First-principles data

| Compound | Symmetry | Case | Theory | Remark | Atomic volume [Å3/atom] | expt. |
|---|---|---|---|---|---|---|
| Co<sub>6</sub>Ge<sub>6</sub>Zr | P6/mmm | +2% (0001) biaxial strain | PBE | - | 13.7 | unstrained Co6Ge6Zr (P6/mmm): volume 13.32 Å³/atom (diffraction) |
| AgCoF<sub>4</sub>Li | P2 | - | PBE+U | - | 13.5 | - |
| Nb<sub>3</sub>Sn | Pm-3m | -1% (111) biaxial strain | SevenNet-l3i5 (machine-learned potential) | - | 19.0 | unstrained Nb3Sn (Pm-3n): volume 18.33 Å³/atom (diffraction) |
| Fe<sub>2</sub>Mo | P6<sub>3</sub>/mmc | +2% (10-10) biaxial strain | PBEsol | doubtful | 12.0 | - |
| Cu3Au-type Pd<sub>3</sub>Sn | - | - | revPBE | - | 16.9 | volume 15.61 Å³/atom (diffraction) |
| CHf<sub>2</sub>N<sub>3</sub>Ti<sub>2</sub> | R-3m | - | PBE | - | 10.9 | - |
| cubic perovskite BaRuO3 | Pm-3m | +2% uniaxial strain along [111] | PBEsol | - | 12.6 | unstrained BaRuO3 (R-3m): volume 13.78 Å³/atom (diffraction) |
| AgCo<sub>3</sub> | P-6m2 | - | EAM (force field) | - | 12.8 | - |